Heusler GaLiPd₂ (Fm3̄m) | PBEsol | volume 13 Å³ per atom
PtPdGa₂ intermetallic (P4/mmm) | PET-OMat-S (machine-learned potential) | volume 15 Å³ per atom
TlSe-type In₀.₅Ga₀.₅Se | rev-vdW-DF2 | volume 26 Å³ per atom
tetragonal perovskite barium metatitanate | vdW-DF-cx | volume 13 Å³ per atom [measured: volume 12.81 Å³/atom (298 K, diffraction)]
Pt5Te4 (P21/c) | PBEsol | volume 21 Å³ per atom
S₃Se₂Sn₆Te (P4/mmm) | PBE | volume 27 Å³ per atom
cesium lithium indium chloride Cs₂LiInCl₆ (P4/mmm), (001) biaxial strain, ε = -1.6% | MACE-MPA-0 (machine-learned potential) (remark: doubtful: it relaxed to a cell whose proportions differ from the given one's by over 8%) | volume 32 Å³ per atom [measured: unstrained Cs2LiInCl6 (R-3m): volume 28.02 Å³/atom (diffraction)]
hafnium zirconium titanium nitride Hf₃ZrTi₂N₆ (P1̄), (001) biaxial strain, ε = +1.6% | PBEsol (remark: doubtful: it relaxed to a cell whose proportions differ from the given one's by over 8%) | volume 11 Å³ per atom
indium gallium thallium antimonide In₂GaTlSb₄ (Pm) | PET-OMat-S (machine-learned potential) | volume 35 Å³ per atom
ordered InSe₀.₇₅S₀.₂₅ (P3m1) | PBE+D3(BJ) | volume 29 Å³ per atom
GeSb₄Si₂ (P2₁/m) | PET-MAD-S 1.6 (machine-learned potential) | volume 33 Å³ per atom
perovskite CdO₃V (Pnma) | LDA (remark: doubtful) | volume 10 Å³ per atom
B₃InN₄ (Pmm2) | rev-vdW-DF2 | volume 11 Å³ per atom
Nb4AsP3 (Cm), +1% biaxial strain in the (001) plane | MACE-MPA-0 (machine-learned potential) | volume 16 Å³ per atom
tungsten aluminum nitride WAlN₂ (P3m1), (0001) biaxial strain, ε = -1.2% | r2SCAN | volume 11 Å³ per atom
ordered Rb₀.₅Li₀.₅TaO₃ (Amm2) | MACE-MPA-0 (machine-learned potential) | volume 13 Å³ per atom